Simulation summary

LDA predicts that Si2N2O (Cmc21) (+1.6% biaxial strain in the (100) plane) has a calculated VBM–CBM gap of 4.78 eV. HSE06 gives Al4GaN2Sb3 (I-4m2, #119) (remark: doubtful: it relaxed to a cell whose proportions differ from the given one's by over 8%) an electronic density of states near the Fermi level (within about 0.2 eV) of 0.203 states/eV per atom. PET-OMAD-S (machine-learned potential) gives CaIn2Si2 (P-3m1) a min. optical phonon freq. at Γ (imag. as negative) of 67.57 cm⁻¹. HSE06 gives Al3CuAg2 (Cmmm, #65) (remark: without LO-TO splitting) a highest phonon wavenumber at q = 0 (without LO–TO splitting) of 286 cm⁻¹. PBEsol predicts that Au2Ti (I4/mmm, #139) (+2.4% (100) biaxial strain, out-of-plane dimension fixed) has a min. optical phonon freq. at Γ (imag. as negative) of 105.2 cm⁻¹. r²SCAN+D3(BJ)-ATM gives RhF3 (R-3c) a static dielectric constant ε_0 of 6.7. PBEsol predicts that Zn2NiHf (F-43m, #216) (constrained to the HfPdZn2 lattice) has a net spin moment of 0.00 μB/atom. PBEsol gives MgCd4S2Se3 (R3m) a Debye temperature (elastic) of 204.9 K. PBEsol gives Al2CuAgTe4 (I-42m, #121) an average volume per atom of 28.3 A^3/atom. r²SCAN+rVV10 predicts that AlCo4Si3 (Im-3m, #229) has a net spin moment of 0.40 μB/atom. As measured, SrSnP2O8 (C2/c) has a volume of 13.23 Å³/atom (293 K, diffraction). mBEEF predicts that SrSnP2O8 (C2/m) has an average volume per atom of 13.6 A^3/atom. LDA gives HZnOF (Pnma, #62) (+1.5% shear, axes [100] and [010]) a ΔE vs. the undeformed cell of 0.218 meV/atom and a shear stress σ_s of 0.514 GPa. LDA predicts that MnTeF (P3m1, #156) (remark: not the ground state) has a C11 of 109.8 GPa, a C12 of 70.14 GPa, a C13 of 32.89 GPa, a C33 of 46.31 GPa, a C44 of 6.56 GPa and a Poisson's ratio ν_H in the Hill approximation of 0.388. PET-MAD-S 1.6 (machine-learned potential) gives BaZn2GaGe (I-4m2) (remark: without LO-TO splitting) a highest phonon wavenumber at q = 0 (without LO–TO splitting) of 161 cm⁻¹. GLLB-SC gives ordered Mg0.75Cd0.25S (Cmmm, #65) a calculated E_g (direct) of 3.192 eV. HSE06+D3(BJ) gives InTl3H4S4 (P1, #1) an average volume per atom of 22.0 A^3/atom.